Simulation summary

| compound | symmetry | theory | remark | result | measured |
|---|---|---|---|---|---|
| pyrochlore Ho₂Pt₂O₇ | - | DFT (r2SCAN) | - | lattice thermal conductivity along a at 300 K by the Boltzmann equation in r2SCAN 17.19 W/(m K); lattice thermal conductivity along b at 300 K by the Boltzmann equation in r2SCAN 17.19 W/(m K); lattice thermal conductivity along c at 300 K by the Boltzmann equation in r2SCAN 17.19 W/(m K); free path beyond which half of the heat is carried at 300 K by the Boltzmann equation in r2SCAN 199.0 nm; mean lattice thermal conductivity with one isotope of each element at 300 K by the Boltzmann equation in r2SCAN 17.22 W/(m K); share of the heat-carrying phonons' scattering that is by four-phonon collisions at 300 K by the Boltzmann equation in r2SCAN 5.0 % | - |
| Ba3As2P | P-62m | r2SCAN+rVV10 | - | lattice thermal conductivity along a at 300 K by the Boltzmann equation in r2SCAN 2.57 W/(m K); lattice thermal conductivity along b at 300 K by the Boltzmann equation in r2SCAN 2.57 W/(m K); lattice thermal conductivity along c at 300 K by the Boltzmann equation in r2SCAN 2.60 W/(m K); free path beyond which half of the heat is carried at 300 K by the Boltzmann equation in r2SCAN 27.5 nm; mean lattice thermal conductivity with one isotope of each element at 300 K by the Boltzmann equation in r2SCAN 2.59 W/(m K); share of the heat-carrying phonons' scattering that is by four-phonon collisions at 300 K by the Boltzmann equation in r2SCAN 5.3 % | - |
| Tb₂O₂Se | P3̄m1 | DFT (r2SCAN) | - | lattice thermal conductivity along a at 300 K by the Boltzmann equation in r2SCAN 17.46 W/(m K); lattice thermal conductivity along b at 300 K by the Boltzmann equation in r2SCAN 17.46 W/(m K); lattice thermal conductivity along c at 300 K by the Boltzmann equation in r2SCAN 10.62 W/(m K); free path beyond which half of the heat is carried at 300 K by the Boltzmann equation in r2SCAN 45.9 nm; mean lattice thermal conductivity with one isotope of each element at 300 K by the Boltzmann equation in r2SCAN 15.55 W/(m K); share of the heat-carrying phonons' scattering that is by four-phonon collisions at 300 K by the Boltzmann equation in r2SCAN 6.0 % | - |
| LiSnP | R3̄m | DFT (r2SCAN) | without scattering by electrons; metallic, and in good metals electrons carry most of the heat; the lattice part leaves out scattering by electrons, so may be too high | lattice thermal conductivity along a at 300 K by the Boltzmann equation in r2SCAN 3.75 W/(m K); lattice thermal conductivity along b at 300 K by the Boltzmann equation in r2SCAN 3.75 W/(m K); lattice thermal conductivity along c at 300 K by the Boltzmann equation in r2SCAN 2.59 W/(m K); mean lattice thermal conductivity with one isotope of each element at 300 K by the Boltzmann equation in r2SCAN 3.44 W/(m K); lattice thermal conductivity in its best direction at 300 K by the Boltzmann equation in r2SCAN 3.75 W/(m K) | - |
| ZnInAsTe | R3m | DFT (r2SCAN) | - | lattice thermal conductivity along a at 300 K by the Boltzmann equation in r2SCAN 12.58 W/(m K); lattice thermal conductivity along b at 300 K by the Boltzmann equation in r2SCAN 12.58 W/(m K); lattice thermal conductivity along c at 300 K by the Boltzmann equation in r2SCAN 10.14 W/(m K); free path beyond which half of the heat is carried at 300 K by the Boltzmann equation in r2SCAN 184.6 nm; mean lattice thermal conductivity with one isotope of each element at 300 K by the Boltzmann equation in r2SCAN 11.95 W/(m K); share of the heat-carrying phonons' scattering that is by four-phonon collisions in r2SCAN at 300 K 13.7 % | - |
| orthorhombic LaScO₃ | - | DFT (r2SCAN) | - | lattice thermal conductivity along a at 300 K by the Boltzmann equation in r2SCAN 4.74 W/(m K); lattice thermal conductivity along b at 300 K by the Boltzmann equation in r2SCAN 5.22 W/(m K); lattice thermal conductivity along c at 300 K by the Boltzmann equation in r2SCAN 5.53 W/(m K); free path beyond which half of the heat is carried at 300 K by the Boltzmann equation in r2SCAN 72.5 nm; mean lattice thermal conductivity with one isotope of each element at 300 K by the Boltzmann equation in r2SCAN 5.17 W/(m K); share of the heat-carrying phonons' scattering that is by four-phonon collisions at 300 K by the Boltzmann equation in r2SCAN 7.5 % | - |
| ZnAlAsS | R3m | DFT (r2SCAN) | - | lattice thermal conductivity along a at 300 K by the Boltzmann equation in r2SCAN 17.56 W/(m K); lattice thermal conductivity along b at 300 K by the Boltzmann equation in r2SCAN 17.56 W/(m K); lattice thermal conductivity along c at 300 K by the Boltzmann equation in r2SCAN 17.53 W/(m K); free path beyond which half of the heat is carried at 300 K by the Boltzmann equation in r2SCAN 181.3 nm; mean lattice thermal conductivity with one isotope of each element at 300 K by the Boltzmann equation in r2SCAN 18.10 W/(m K); share of the heat-carrying phonons' scattering that is by four-phonon collisions at 300 K by the Boltzmann equation in r2SCAN 11.0 % | - |
| alpha-Mg₂V₂O₇ | - | DFT (r2SCAN) | - | lattice thermal conductivity along a at 300 K by the Boltzmann equation in r2SCAN 6.63 W/(m K); lattice thermal conductivity along b at 300 K by the Boltzmann equation in r2SCAN 7.38 W/(m K); lattice thermal conductivity along c at 300 K by the Boltzmann equation in r2SCAN 6.58 W/(m K); free path beyond which half of the heat is carried at 300 K by the Boltzmann equation in r2SCAN 52.7 nm; mean lattice thermal conductivity with one isotope of each element at 300 K by the Boltzmann equation in r2SCAN 6.96 W/(m K); share of the heat-carrying phonons' scattering that is by four-phonon collisions at 300 K by the Boltzmann equation in r2SCAN 3.8 % | - |
| YCrO₃ | Pnma | DFT (r2SCAN) | without scattering by spins | lattice thermal conductivity along a at 300 K by the Boltzmann equation in r2SCAN 9.60 W/(m K); lattice thermal conductivity along b at 300 K by the Boltzmann equation in r2SCAN 9.56 W/(m K); lattice thermal conductivity along c at 300 K by the Boltzmann equation in r2SCAN 9.72 W/(m K); mean lattice thermal conductivity with one isotope of each element at 300 K by the Boltzmann equation in r2SCAN 9.65 W/(m K); lattice thermal conductivity in its best direction at 300 K by the Boltzmann equation in r2SCAN 9.72 W/(m K) | - |
| CsErO₂ | P6₃/mmc | DFT (r2SCAN) | - | lattice thermal conductivity along a at 300 K by the Boltzmann equation in r2SCAN 9.20 W/(m K); lattice thermal conductivity along b at 300 K by the Boltzmann equation in r2SCAN 9.20 W/(m K); lattice thermal conductivity along c at 300 K by the Boltzmann equation in r2SCAN 5.19 W/(m K); free path beyond which half of the heat is carried at 300 K by the Boltzmann equation in r2SCAN 23.8 nm; mean lattice thermal conductivity with one isotope of each element at 300 K by the Boltzmann equation in r2SCAN 7.89 W/(m K); share of the heat-carrying phonons' scattering that is by four-phonon collisions at 300 K by the Boltzmann equation in r2SCAN 9.0 % | - |
| β-TaON | P21/c | DFT (r2SCAN) | - | lattice thermal conductivity along a at 300 K by the Boltzmann equation in r2SCAN 24.05 W/(m K); lattice thermal conductivity along b at 300 K by the Boltzmann equation in r2SCAN 25.20 W/(m K); lattice thermal conductivity along c at 300 K by the Boltzmann equation in r2SCAN 23.70 W/(m K); free path beyond which half of the heat is carried at 300 K by the Boltzmann equation in r2SCAN 70.3 nm; mean lattice thermal conductivity with one isotope of each element at 300 K by the Boltzmann equation in r2SCAN 24.43 W/(m K); share of the heat-carrying phonons' scattering that is by four-phonon collisions at 300 K by the Boltzmann equation in r2SCAN 2.4 % | - |
| Gd₆NiTe₂ | P6̄2m | DFT (r2SCAN) | without scattering by electrons or spins; metallic, and in good metals electrons carry most of the heat; the lattice part leaves out scattering by electrons, so may be too high | lattice thermal conductivity along a at 300 K by the Boltzmann equation in r2SCAN 2.03 W/(m K); lattice thermal conductivity along b at 300 K by the Boltzmann equation in r2SCAN 2.03 W/(m K); lattice thermal conductivity along c at 300 K by the Boltzmann equation in r2SCAN 2.89 W/(m K); mean lattice thermal conductivity with one isotope of each element at 300 K by the Boltzmann equation in r2SCAN 2.35 W/(m K); lattice thermal conductivity in its best direction at 300 K by the Boltzmann equation in r2SCAN 2.89 W/(m K) | - |
| YMoN₂ | Pnma | DFT (r2SCAN) | without scattering by electrons; metallic, and in good metals electrons carry most of the heat; the lattice part leaves out scattering by electrons, so may be too high | lattice thermal conductivity along a at 300 K by the Boltzmann equation in r2SCAN 21.26 W/(m K); lattice thermal conductivity along b at 300 K by the Boltzmann equation in r2SCAN 32.93 W/(m K); lattice thermal conductivity along c at 300 K by the Boltzmann equation in r2SCAN 18.65 W/(m K); mean lattice thermal conductivity with one isotope of each element at 300 K by the Boltzmann equation in r2SCAN 25.70 W/(m K); lattice thermal conductivity in its best direction at 300 K by the Boltzmann equation in r2SCAN 32.93 W/(m K) | - |
| ZnGeAsP | I2₁2₁2₁ | DFT (r2SCAN) | - | lattice thermal conductivity along a at 300 K by the Boltzmann equation in r2SCAN 22.28 W/(m K); lattice thermal conductivity along b at 300 K by the Boltzmann equation in r2SCAN 23.37 W/(m K); lattice thermal conductivity along c at 300 K by the Boltzmann equation in r2SCAN 22.33 W/(m K); free path beyond which half of the heat is carried at 300 K by the Boltzmann equation in r2SCAN 297.3 nm; mean lattice thermal conductivity with one isotope of each element at 300 K by the Boltzmann equation in r2SCAN 23.60 W/(m K); share of the heat-carrying phonons' scattering that is by four-phonon collisions in r2SCAN at 300 K 7.6 % | - |
| ordered AgIn₀.₅Ga₀.₅Se₂ | I4̄2m | DFT (r2SCAN) | - | lattice thermal conductivity along a at 300 K by the Boltzmann equation in r2SCAN 1.09 W/(m K); lattice thermal conductivity along b at 300 K by the Boltzmann equation in r2SCAN 1.09 W/(m K); lattice thermal conductivity along c at 300 K by the Boltzmann equation in r2SCAN 0.79 W/(m K); free path beyond which half of the heat is carried at 300 K by the Boltzmann equation in r2SCAN 7.5 nm; mean lattice thermal conductivity with one isotope of each element at 300 K by the Boltzmann equation in r2SCAN 1.00 W/(m K); share of the heat-carrying phonons' scattering that is by four-phonon collisions at 300 K by the Boltzmann equation in r2SCAN 33.0 % | - |
| MgZn4Te5 | I-4m2 | r2SCAN+rVV10 | - | lattice thermal conductivity along a at 300 K by the Boltzmann equation in r2SCAN 13.62 W/(m K); lattice thermal conductivity along b at 300 K by the Boltzmann equation in r2SCAN 13.62 W/(m K); lattice thermal conductivity along c at 300 K by the Boltzmann equation in r2SCAN 8.64 W/(m K); free path beyond which half of the heat is carried at 300 K by the Boltzmann equation in r2SCAN 289.9 nm; mean lattice thermal conductivity with one isotope of each element at 300 K by the Boltzmann equation in r2SCAN 12.35 W/(m K); share of the heat-carrying phonons' scattering that is by four-phonon collisions at 300 K by the Boltzmann equation in r2SCAN 24.9 % | - |
| LiYF₄ | I4₁/a | DFT (r2SCAN) | - | lattice thermal conductivity along a at 300 K by the Boltzmann equation in r2SCAN 5.18 W/(m K); lattice thermal conductivity along b at 300 K by the Boltzmann equation in r2SCAN 5.18 W/(m K); lattice thermal conductivity along c at 300 K by the Boltzmann equation in r2SCAN 6.79 W/(m K); free path beyond which half of the heat is carried at 300 K by the Boltzmann equation in r2SCAN 30.1 nm; mean lattice thermal conductivity with one isotope of each element at 300 K by the Boltzmann equation in r2SCAN 5.73 W/(m K); share of the heat-carrying phonons' scattering that is by four-phonon collisions at 300 K by the Boltzmann equation in r2SCAN 6.9 % | thermal conductivity = 5.3 W/(m K) (in the basal plane, 300 K), thermal conductivity = 7.2 W/(m K) (along c, 300 K) |
| CuSi₂P₃ | Cc | DFT (r2SCAN) | - | lattice thermal conductivity along a at 300 K by the Boltzmann equation in r2SCAN 26.05 W/(m K); lattice thermal conductivity along b at 300 K by the Boltzmann equation in r2SCAN 22.62 W/(m K); lattice thermal conductivity along c at 300 K by the Boltzmann equation in r2SCAN 24.69 W/(m K); free path beyond which half of the heat is carried at 300 K by the Boltzmann equation in r2SCAN 512.6 nm; mean lattice thermal conductivity with one isotope of each element at 300 K by the Boltzmann equation in r2SCAN 24.84 W/(m K); share of the heat-carrying phonons' scattering that is by four-phonon collisions at 300 K by the Boltzmann equation in r2SCAN 4.7 % | - |
| CsYZnTe3 | Cmcm | DFT (r2SCAN) | - | lattice thermal conductivity along a at 300 K by the Boltzmann equation in r2SCAN 1.54 W/(m K); lattice thermal conductivity along b at 300 K by the Boltzmann equation in r2SCAN 0.40 W/(m K); lattice thermal conductivity along c at 300 K by the Boltzmann equation in r2SCAN 0.95 W/(m K); free path beyond which half of the heat is carried at 300 K by the Boltzmann equation in r2SCAN 9.1 nm; mean lattice thermal conductivity with one isotope of each element at 300 K by the Boltzmann equation in r2SCAN 0.97 W/(m K); share of the heat-carrying phonons' scattering that is by four-phonon collisions at 300 K by the Boltzmann equation in r2SCAN 14.6 % | - |
| Bi₄SnTe₇ | P3̄m1 | r2SCAN+rVV10 | - | lattice thermal conductivity along a at 300 K by the Boltzmann equation in r2SCAN 1.64 W/(m K); lattice thermal conductivity along b at 300 K by the Boltzmann equation in r2SCAN 1.64 W/(m K); lattice thermal conductivity along c at 300 K by the Boltzmann equation in r2SCAN 0.57 W/(m K); free path beyond which half of the heat is carried at 300 K by the Boltzmann equation in r2SCAN 21.6 nm; mean lattice thermal conductivity with one isotope of each element at 300 K by the Boltzmann equation in r2SCAN 1.29 W/(m K); share of the heat-carrying phonons' scattering that is by four-phonon collisions at 300 K by the Boltzmann equation in r2SCAN 8.4 % | - |
| ordered In₀.₅Al₀.₅Sb | P4̄m2 | r2SCAN+rVV10 | - | lattice thermal conductivity along a at 300 K by the Boltzmann equation in r2SCAN 17.39 W/(m K); lattice thermal conductivity along b at 300 K by the Boltzmann equation in r2SCAN 17.39 W/(m K); lattice thermal conductivity along c at 300 K by the Boltzmann equation in r2SCAN 13.75 W/(m K); free path beyond which half of the heat is carried at 300 K by the Boltzmann equation in r2SCAN 233.4 nm; mean lattice thermal conductivity with one isotope of each element at 300 K by the Boltzmann equation in r2SCAN 16.30 W/(m K); share of the heat-carrying phonons' scattering that is by four-phonon collisions in r2SCAN with dispersion forces at 300 K 17.6 % | - |
| stannite-type Cu₂ZnSiTe₄ | - | DFT (r2SCAN) | - | lattice thermal conductivity along a at 300 K by the Boltzmann equation in r2SCAN 9.20 W/(m K); lattice thermal conductivity along b at 300 K by the Boltzmann equation in r2SCAN 9.20 W/(m K); lattice thermal conductivity along c at 300 K by the Boltzmann equation in r2SCAN 7.30 W/(m K); free path beyond which half of the heat is carried at 300 K by the Boltzmann equation in r2SCAN 141.3 nm; mean lattice thermal conductivity with one isotope of each element at 300 K by the Boltzmann equation in r2SCAN 8.79 W/(m K); share of the heat-carrying phonons' scattering that is by four-phonon collisions at 300 K by the Boltzmann equation in r2SCAN 16.0 % | - |
| Mo₂O₃ | R3̄c | DFT (r2SCAN) | without scattering by electrons | lattice thermal conductivity along a at 300 K by the Boltzmann equation in r2SCAN 34.46 W/(m K); lattice thermal conductivity along b at 300 K by the Boltzmann equation in r2SCAN 34.46 W/(m K); lattice thermal conductivity along c at 300 K by the Boltzmann equation in r2SCAN 48.46 W/(m K); mean lattice thermal conductivity with one isotope of each element at 300 K by the Boltzmann equation in r2SCAN 43.78 W/(m K); lattice thermal conductivity in its best direction at 300 K by the Boltzmann equation in r2SCAN 48.46 W/(m K) | - |
| BaRh₂Si₉ | C2/c | DFT (r2SCAN) | - | lattice thermal conductivity along a at 300 K by the Boltzmann equation in r2SCAN 6.33 W/(m K); lattice thermal conductivity along b at 300 K by the Boltzmann equation in r2SCAN 3.78 W/(m K); lattice thermal conductivity along c at 300 K by the Boltzmann equation in r2SCAN 7.18 W/(m K); free path beyond which half of the heat is carried at 300 K by the Boltzmann equation in r2SCAN 90.6 nm; mean lattice thermal conductivity with one isotope of each element at 300 K by the Boltzmann equation in r2SCAN 5.81 W/(m K); share of the heat-carrying phonons' scattering that is by four-phonon collisions in r2SCAN at 300 K 4.25 % | - |
| orthorhombic MgSnN₂ | - | r2SCAN+rVV10 | - | lattice thermal conductivity along a at 300 K by the Boltzmann equation in r2SCAN 43.02 W/(m K); lattice thermal conductivity along b at 300 K by the Boltzmann equation in r2SCAN 42.51 W/(m K); lattice thermal conductivity along c at 300 K by the Boltzmann equation in r2SCAN 48.20 W/(m K); free path beyond which half of the heat is carried at 300 K by the Boltzmann equation in r2SCAN 371.8 nm; mean lattice thermal conductivity with one isotope of each element at 300 K by the Boltzmann equation in r2SCAN 49.40 W/(m K); share of the heat-carrying phonons' scattering that is by four-phonon collisions at 300 K by the Boltzmann equation in r2SCAN 2.6 % | - |
| Mg₂Te₃O₈ | C2/c | DFT (r2SCAN) | - | lattice thermal conductivity along a at 300 K by the Boltzmann equation in r2SCAN 3.39 W/(m K); lattice thermal conductivity along b at 300 K by the Boltzmann equation in r2SCAN 2.79 W/(m K); lattice thermal conductivity along c at 300 K by the Boltzmann equation in r2SCAN 3.67 W/(m K); free path beyond which half of the heat is carried at 300 K by the Boltzmann equation in r2SCAN 29.6 nm; mean lattice thermal conductivity with one isotope of each element at 300 K by the Boltzmann equation in r2SCAN 3.25 W/(m K); share of the heat-carrying phonons' scattering that is by four-phonon collisions at 300 K by the Boltzmann equation in r2SCAN 7.0 % | - |
| Sr₂MnAs₂ | Ibam | r2SCAN+rVV10 | without scattering by spins | lattice thermal conductivity along a at 300 K by the Boltzmann equation in r2SCAN 2.53 W/(m K); lattice thermal conductivity along b at 300 K by the Boltzmann equation in r2SCAN 2.24 W/(m K); lattice thermal conductivity along c at 300 K by the Boltzmann equation in r2SCAN 3.73 W/(m K); mean lattice thermal conductivity with one isotope of each element at 300 K by the Boltzmann equation in r2SCAN 2.84 W/(m K); lattice thermal conductivity in its best direction at 300 K by the Boltzmann equation in r2SCAN 3.73 W/(m K) | - |
| PbSeO₄ | P2₁/c | DFT (r2SCAN) | - | lattice thermal conductivity along a at 300 K by the Boltzmann equation in r2SCAN 1.02 W/(m K); lattice thermal conductivity along b at 300 K by the Boltzmann equation in r2SCAN 0.77 W/(m K); lattice thermal conductivity along c at 300 K by the Boltzmann equation in r2SCAN 0.86 W/(m K); free path beyond which half of the heat is carried at 300 K by the Boltzmann equation in r2SCAN 6.1 nm; mean lattice thermal conductivity with one isotope of each element at 300 K by the Boltzmann equation in r2SCAN 0.82 W/(m K); share of the heat-carrying phonons' scattering that is by four-phonon collisions at 300 K by the Boltzmann equation in r2SCAN 19.9 % | - |
| CsHoZnTe₃ | Cmcm | DFT (r2SCAN) | - | lattice thermal conductivity along a at 300 K by the Boltzmann equation in r2SCAN 1.48 W/(m K); lattice thermal conductivity along b at 300 K by the Boltzmann equation in r2SCAN 0.35 W/(m K); lattice thermal conductivity along c at 300 K by the Boltzmann equation in r2SCAN 0.85 W/(m K); free path beyond which half of the heat is carried at 300 K by the Boltzmann equation in r2SCAN 12.5 nm; mean lattice thermal conductivity with one isotope of each element at 300 K by the Boltzmann equation in r2SCAN 0.90 W/(m K); share of the heat-carrying phonons' scattering that is by four-phonon collisions at 300 K by the Boltzmann equation in r2SCAN 14.8 % | - |
| LuMoO₄ | C2/c | DFT (r2SCAN) | without scattering by spins | lattice thermal conductivity along a at 300 K by the Boltzmann equation in r2SCAN 5.67 W/(m K); lattice thermal conductivity along b at 300 K by the Boltzmann equation in r2SCAN 4.84 W/(m K); lattice thermal conductivity along c at 300 K by the Boltzmann equation in r2SCAN 5.74 W/(m K); mean lattice thermal conductivity with one isotope of each element at 300 K by the Boltzmann equation in r2SCAN 5.53 W/(m K); lattice thermal conductivity in its best direction at 300 K by the Boltzmann equation in r2SCAN 6.05 W/(m K) | - |
| Hf₆ON | R3̄ | DFT (r2SCAN) | without scattering by electrons; metallic, and in good metals electrons carry most of the heat; the lattice part leaves out scattering by electrons, so may be too high | lattice thermal conductivity along a at 300 K by the Boltzmann equation in r2SCAN 13.11 W/(m K); lattice thermal conductivity along b at 300 K by the Boltzmann equation in r2SCAN 13.11 W/(m K); lattice thermal conductivity along c at 300 K by the Boltzmann equation in r2SCAN 15.31 W/(m K); mean lattice thermal conductivity with one isotope of each element at 300 K by the Boltzmann equation in r2SCAN 14.35 W/(m K); lattice thermal conductivity in its best direction at 300 K by the Boltzmann equation in r2SCAN 15.31 W/(m K) | - |
| ZrGeTe4 | Cmc21 | r2SCAN+rVV10 | - | lattice thermal conductivity along a at 300 K by the Boltzmann equation in r2SCAN 7.42 W/(m K); lattice thermal conductivity along b at 300 K by the Boltzmann equation in r2SCAN 1.03 W/(m K); lattice thermal conductivity along c at 300 K by the Boltzmann equation in r2SCAN 2.69 W/(m K); free path beyond which half of the heat is carried at 300 K by the Boltzmann equation in r2SCAN 50.8 nm; mean lattice thermal conductivity with one isotope of each element at 300 K by the Boltzmann equation in r2SCAN 3.79 W/(m K); share of the heat-carrying phonons' scattering that is by four-phonon collisions at 300 K by the Boltzmann equation in r2SCAN 4.7 % | - |